First-principles data

1. Hf2S7SeSn2 (P3m1): GW (G₀W₀@r2SCAN) computed smallest valence-to-conduction band gap at the same k-point 2.263 eV
2. Te (Pm-3m), at 3 GPa: DFT-HSE06 cell volume per atom 30.1 Å^3/atom; vs observed: Te (P3121) at ambient pressure: volume = 33.94 Å³/atom (diffraction)
3. Nb10Pb7 (P-31m): DFT-r2SCAN single-crystal elastic constant C33 134.4 GPa, single-crystal elastic constant C44 50.15 GPa, Hill-averaged Poisson ratio 0.329, polycrystalline longitudinal sound velocity 3.920 km s⁻¹, transverse elastic wave velocity in the polycrystal 1.981 km s⁻¹, elastic-constant Debye temperature TD 238.9 K
4. CoCu2In4 (R-3m): DFT-r2SCAN magnetization M 0.23 μB/atom